DFT results

SnGe3S4 (space group Cm) by PBEsol -> ρ 4.762 g/cm3, mean nearest-neighbour distance 2.585 Å, unit-cell parameter a 6.736 Å, unit-cell edge length b 3.819 Å, unit cell dimension c 12.83 Å, cell angle beta (conventional cell) 100.8 °
NaIF2 (space group R-3m, rhombohedral) by PBEsol -> ρ 3.482 g/cm3, mean nearest-neighbour distance 2.116 Å, unit-cell parameter a 6.037 Å, unit cell dimension c 8.519 Å, mean Na-site bond distance (CN = 2) 2.157 Å
fluorite CaF2 by LDA -> ρ 3.416 g/cm3, mean nearest-neighbour distance 2.310 Å, unit-cell parameter a 5.335 Å, mean Ca-site bond distance (CN = 8) 2.310 Å; vs experiment: density = 3.18 g/cm³ (cubic, 293 K), a = 5.451 Å (100 K, diffraction)
La3ScAg4 (space group Im-3m) by PBE -> ρ 7.071 g/cm3, mean nearest-neighbour distance 3.241 Å, unit-cell parameter a 7.486 Å, mean La-site bond distance (CN = 8) 3.241 Å
B4N3As (space group Amm2, orthorhombic) by r²SCAN+rVV10 -> ρ 3.022 g/cm3, mean nearest-neighbour distance 1.546 Å, unit-cell parameter a 2.714 Å, unit-cell edge length b 13.51 Å, unit cell dimension c 9.601 Å, mean As-site bond distance (CN = 3) 1.753 Å
RbOs2O6 (rubidium osmium oxide) (space group Fd-3m, cubic), (001) plane strained biaxially by -0.75% by PBEsol -> ρ 7.210 g/cm3, mean nearest-neighbour distance 2.041 Å, smallest first-neighbour distance of oxygen 1.903 Å, distance from oxygen to the furthest atom in its first coordination sphere 1.911 Å, strain perpendicular to the (001) plane 0.613 %
Ba6PtSnO2 (barium platinum tin oxide) (space group P4/mmm, tetragonal) by LDA -> ρ 6.573 g/cm3, mean nearest-neighbour distance 2.850 Å, unit-cell parameter a 5.292 Å, unit cell dimension c 10.55 Å, mean Pt-site bond distance (CN = 12) 3.683 Å
Sr2SnTiO6 (strontium tin titanium oxide) (space group P4/mmm, tetragonal) by PBEsol -> ρ 5.752 g/cm3, mean nearest-neighbour distance 2.123 Å, unit-cell parameter a 3.989 Å, unit cell dimension c 7.943 Å, mean Sr-site bond distance (CN = 12) 2.817 Å
Cu3Cd (space group Pmmm) by PBEsol -> ρ 9.389 g/cm3, mean nearest-neighbour distance 2.538 Å, unit-cell parameter a 2.904 Å, unit-cell edge length b 3.055 Å, unit cell dimension c 6.040 Å, mean Cd-site bond distance (CN = 12) 2.800 Å
K2S (potassium sulfide) (space group Pnma, orthorhombic) by PBEsol -> ρ 2.041 g/cm3, mean nearest-neighbour distance 3.119 Å, unit-cell parameter a 7.889 Å, unit-cell edge length b 4.823 Å, unit cell dimension c 9.429 Å, average K-site bond length (first coordination sphere) 3.167 Å; vs experiment: K2S (Fm-3m): density = 1.74 g/cm³
Fe2SSe (space group C222, orthorhombic) by PBE -> ρ 4.895 g/cm3, mean nearest-neighbour distance 2.270 Å, unit-cell parameter a 5.386 Å, unit-cell edge length b 5.455 Å, unit cell dimension c 5.143 Å, mean Fe-site bond distance (CN = 4) 2.311 Å
akimotoite (MgSiO3) (space group R-3, rhombohedral) by PBEsol -> ρ 3.773 g/cm3, mean nearest-neighbour distance 1.818 Å, unit-cell parameter a 4.748 Å, unit cell dimension c 13.58 Å, mean Si-site bond distance (CN = 6) 1.803 Å; vs experiment: density = 3.8 g/cm³ (ilmenite, 298 K), a = 4.728, c = 13.558 Å (single crystal, single-crystal X-ray diffraction)